We ran r2SCAN on CuZnGa4 in Pmma and found that its formation energy per atom is 0.00 eV per atom.
When the (112) surface of AgAlCl4 in #82 is calculated with r2SCAN, the surface energy γ is 0.11 J m-2.
When CaNb2O4 in Pbcm is calculated with r2SCAN with the gap of HSE06, with independent particles, the largest principal refractive index in the long-wavelength limit is 2.96 and the effective single-oscillator energy is 4.5 eV.
When MgNbPd6 in #123 is calculated with r2SCAN, from the optical spectrum, the free-carrier plasma energy is 3.46 eV.
We ran r2SCAN on In3AsS3 in #160 and found that its crystallographic density Dx is 4.59 g/cc, its energy relative to the most stable decomposition products is 28 meV per atom and its E_coh is 3.32 eV per atom.
We ran r2SCAN on Y6IrO12 in R-3 (remark: without scattering by spins) and found that its lattice thermal conductivity along the a axis at 300 K from the Boltzmann transport equation with r2SCAN is 5.03 W/(m K), its κph(300 K) parallel to b from the Peierls–Boltzmann equation at the r²SCAN level is 5.03 W/(m K), its lattice thermal conductivity along the c axis at 300 K (BTE, r2SCAN) is 6.35 W/(m K), its κL (avg., isotopically pure, 300 K, r2SCAN-BTE) is 5.47 W/(m K) and its lattice thermal conductivity along the most conductive direction at 300 K (BTE, r2SCAN) is 6.35 W/(m K).
We ran r2SCAN on the (001) surface of Mg5Ag3 in #140 and found that its surface energy γ is 0.92 J m-2.
When Sn3Se3S in P21/m is calculated with r2SCAN, the crystallographic density Dx is 5.45 g/cc, the energy relative to the most stable decomposition products is 34 meV per atom and the E_coh is 3.31 eV per atom.
When the (221) surface of LiAu3 in Pm-3m is calculated with r2SCAN, the work function Φ is 4.42 eV.
When ordered UGa1.5Al0.5 in #187 is calculated with r2SCAN, the solar absorptance of a flat surface is 47 %, the T_vis (daylight, 10 nm thick film) is 22.7 %, the plasmonic quality factor −ε1/ε2 at 555 nm is 0.00 and the optical reflectivity at a wavelength of 555 nm is 53 %.
We ran an independent-particle absorption spectrum (r2SCAN, shifted to HSE06's gap) on CaSi2O5 in #55 and found that its calculated energy of the absorption threshold above the fundamental gap is 0.22 eV, its birefringence at a wavelength of 589 nm is 0.032 and its n(589 nm) is 1.77.
When ZnAl2GeN4 in Pmn21 (temperature: 300, bands: hse06, carriers: electrons, doping: 19) is calculated with perturbation theory (r2SCAN), the ε∞ (AMSET input) is 4.8.
We ran Boltzmann equation in r2SCAN on stannite Cu2ZnSiTe4 and found that its off-diagonal share of the lattice thermal conductivity at 300 K from r2SCAN Boltzmann transport is 1.00 %, its lattice thermal conductivity anisotropy ratio κ_max/κ_min at 300 K (BTE, r2SCAN) is 1.26, its lattice contribution to the thermal conductivity along the least conducting axis at 300 K, calculated by solving the BTE with the r²SCAN functional is 7.30 W/(m K), its average frequency-normalised phonon linewidth at 300 K (Boltzmann transport, r2SCAN) is 1.00 % and its average lattice thermal conductivity at 300 K from the Boltzmann transport equation with r2SCAN is 8.56 W/(m K).
We ran r2SCAN on Li5ReO5 in C2/m and found that its atomic volume is 9.3 Å^3/atom.
We ran an independent-particle absorption spectrum (r2SCAN, shifted to HSE06's gap) on TiGeO4 in #65 and found that its calculated energy of the absorption threshold above the fundamental gap is 0.70 eV, its birefringence at a wavelength of 589 nm is 0.175 and its n(589 nm) is 2.26.
When MgBeS2 in I-42d is calculated with HSE06, the calculated min. direct gap is 4.15 eV.
We ran r2SCAN on ilmenite-type MnGeO3 in R-3 and found that its highest magnetic moment on any atom is 4.10 μB, its magnetization is 0.00 T and its min(E_non-FM) − EFM is -59 meV per magnetic atom. Experimentally, MnGeO3 (R-3) has an ordered moment of 4.6 μB (for Mn, 4.2 K, time-of-flight neutron powder diffraction).
We ran r2SCAN on HfSiS in #129 and found that its G-modulus is 100 GPa and its Young's modulus is 242 GPa.
When AlSiCN in P3m1 is calculated with DD-r2SCANH, the excess of the smallest direct bandgap over the fundamental bandgap at the DD-r2SCANH level is 0.99 eV.
When Sr3CaTi4O12 in C2 is calculated with r2SCAN+rVV10, the crystallographic density Dx is 4.89 g/cc, the energy relative to the most stable decomposition products is 11 meV per atom and the E_coh is 6.61 eV per atom.
When HfZr2C2 in #12 is calculated with r2SCAN, the crystallographic density Dx is 8.27 g/cc, the energy relative to the most stable decomposition products is 3 meV per atom, the E_coh is 7.50 eV per atom and the total density of states (TDOS) at EF is 0.37 per eV per atom.
When wurtsalt ZnZrN2 is calculated with r2SCAN+rVV10, the crystallographic density Dx is 6.29 g/cc, the energy relative to the most stable decomposition products is -53 meV per atom and the E_coh is 5.49 eV per atom.
When the (010) surface of Sc3HfO4 in #65 is calculated with r2SCAN, the surface energy γ is 1.04 J m-2.
We ran r2SCAN on Sr3RhN3 in #176 (remark: the magnetic order is undecided) and found that its magnetic moment per atom is 0.12 Bohr magnetons per atom.
We ran HSE06+D3 on chalcopyrite-type ZnGeP2 and found that its magnetic moment per atom is 0.00 Bohr magnetons per atom.
When MoTcB in #63 is calculated with r2SCAN, the compression modulus is 318 GPa.
When pyroxene-type BiGaO3 is calculated with HSE06+D3, the formation energy per atom is -1.60 eV per atom.
When HfSiSe in P4/nmm is calculated with r2SCAN, the formation energy per atom is -1.10 eV per atom.
We ran r2SCAN, quasi-harmonic to first order on Ni19Ge12 in C2 and found that its r2SCAN-calculated average linear thermal expansivity at T = 300 K is 12.4 ppm/°C, its average linear thermal expansion coefficient from 300 to 1000 K calculated with r2SCAN is 13.1 ppm/°C, its r2SCAN-calculated mean Grüneisen constant at 300 K is 1.98 and its isochoric temperature derivative of pressure at 300 K from r2SCAN is 6.28 MPa/K.
When Mg2PbGeP4 in #82 is calculated with phonons at Γ and the response to a field (r2SCAN), the zero-frequency dielectric constant ε(0) given to AMSET is 12.7 and the effective polar-mode energy Epo is 35 meV.
We ran r2SCANh on ordered ZnSe0.2S0.8 in #119 and found that its formation energy per atom is -1.00 eV per atom.
When VCoAs in #62 is calculated with PBEsol, the magnetic moment per atom is 0.00 Bohr magnetons per atom.